Computed values

| Compound | Space group | System | lab value | Method | Remark | Result |
|---|---|---|---|---|---|---|
| Ga2AlSbAs2 | I-4m2 | (1 0 0) surface, 6.2 Å thick film | - | SevenNet-l3i5 (machine-learned potential) | - | surface energy 0.54 J/m² |
| Al5InGa2P2As6 | Pm | - | - | GFN1-xTB (tight binding) | - | transverse speed of sound in a polycrystal 2.609 km/s; elastic Debye temperature 308.1 K |
| HfTiS4 | Pc | Cl substituting for S (site 4 of 4), 1 in 16 | - | r²SCAN | - | lattice constant a 6.014 Å; lattice constant b 6.197 Å; lattice constant c 6.245 Å; mean distance from the doped site to its 3 nearest neighbours 2.591 Å; change in volume per atom 0.404 % |
| SnPb2Si3Ge6 | P31m | neutral Pb vacancy, 36-atom cell | - | LDA | doubtful | net spin moment of the cell 0.000 μB |
| PtZnO2 | P4/nmm | nanosheet, 1-layer | - | LDA | - | hole mass (harmonic mean over directions) 1.273 m_e |
| pyrite-type PtP2 | Pa-3 | (001) surface, 11.4 Å film | - | HSE06 | doubtful: the step to a band edge, which was taken from another method's bands, may not hold here | computed smallest direct gap 0.510 eV |
| TaNb2C3 | Immm | - | - | GGA-PBEsol | - | energy of formation -0.66 eV per atom |
| MgIn3 | Pm-3m | (111) surface, 8.0 Å film | - | GGA-PBE | - | work function 3.82 eV |
| Pt2Ni3Cu | P2/m | (0 0 1) surface, 6.2 Å thick film | - | LDA | - | work function 5.81 eV |
| Ga4PAs3 | Cm | (010) surface, 6.0 Å film | Ga4PAs3 (alloy, F-43m): band gap = 1.72 eV (film, photoluminescence) | MS2 | - | computed band gap 0.48 eV |
| YSc4N5 | I4/m | - | - | SevenNet-0 (machine-learned potential) | - | volume 12.2 Å³ per atom |
| chalcopyrite silver indium selenide | I-42d | (1 1 0) surface, 6.6 Å thick film | - | PBEsol+D3(BJ) | - | ionization potential 5.70 eV |
| WMoO6 | P4mm | vanadium dopant on a W site, 1/4 substitution | - | GGA-PBE | doubtful | net spin moment of the cell 0.106 μB; largest spin moment on one atom 0.009 μB |
| InGaO3 | R3c | - | InGaO3 (β-Ga2O3 type, C2/m): band gap = 3.3 eV (approximate) | HSE06@PBE | - | computed band gap 2.97 eV |
| Al2AsBi | P3m1 | (11-20) surface, 12.8 Å thick film | - | PBE+D3 | doubtful: it includes the strain energy of another functional's geometry | surface energy 0.46 J/m² |
| NiB | Cmcm | neutral Ni vacancy, 24-atom cell | - | r²SCAN | - | density of states within about 0.4 eV of the Fermi level 0.313 states/eV per atom |
| Hf2CN | P4/mmm | B dopant on a C site (BC), doped with 12.5% boron | - | rev-vdW-DF2 | - | density of states within about 0.4 eV of the Fermi level 0.200 states/eV per atom |
| NbW3S8 | P-6m2 | Sb dopant on a S site (SbS) (site 3 of 4), 1/24 substitution | - | PBE+D3(BJ) | - | substitution energy 2.82 eV |
| SnPtSe4 | C2/m | nanosheet, 3-layer-thick film | - | r2SCAN+D3(BJ)-ATM | - | computed smallest direct gap 1.045 eV |
| zinc-blende mercury selenide | - | (1 1 0) surface, 8.8 Å thick film | - | Stillinger-Weber (force field) | - | surface energy 0.53 J/m² |
| ZrTi2N3 | P-3m1 | Ta dopant on a Zr site (TaZr), 1/4 substitution | - | GGA-PBE | - | density of states within about 0.4 eV of the Fermi level 0.400 states/eV per atom |
| Sc2VN3 | - | slab model of the (10-10) surface, roughly 8 Å in thickness, corresponding to a {211} face of the cubic parent | - | GGA-PBE | - | density of states within about 0.2 eV of the Fermi level 0.460 states/eV per atom |
| SnPt2Se6 | C2/m | nanosheet, 1-layer | - | PBE+D3(BJ) | - | cleavage energy 0.51 J/m² |
| InGaSe2 | R3m | - | - | HSE06 | - | computed widest gap near the Fermi level 1.032 eV; computed gap between filled and empty levels 1.032 eV |
| InGaN2 | R3m | (11-20) surface, 6.8 Å thick film | - | PW91 | - | ionization potential 5.28 eV |
| Ge2SnSiO8 | Pmmm | - | - | r²SCAN | - | mean electron mass 0.27 electron masses |
| WHfMoReSe8 | Pmm2 | - | - | LDA | - | density of states within about 0.4 eV of the Fermi level 0.438 states/eV per atom |
| Ge3SnSi2N8 | Pm | - | - | PET-OMat-S+D3(BJ) (machine-learned potential) | - | bulk modulus 142 GPa |
| AgP2SbSe6 | C2 | nanosheet, 1-layer | - | r2SCAN+rVV10 | - | ionization potential 5.61 eV |
| LaIBr | P-6m2 | neutral I vacancy (VI), supercell of 24 atoms | - | PBE+D3(BJ) | doubtful | density of states within about 0.4 eV of the Fermi level 0.891 states/eV per atom |
| CeS | Fm-3m | (110) surface, 5.9 Å film | - | GGA-PBEsol | - | surface energy 1.39 J/m² |
| 1T-platinum diselenide | - | - | - | LDA | - | density of states within about 0.2 eV of the Fermi level 0.262 states/eV per atom; mean Fermi velocity 4.707 10⁵ m/s |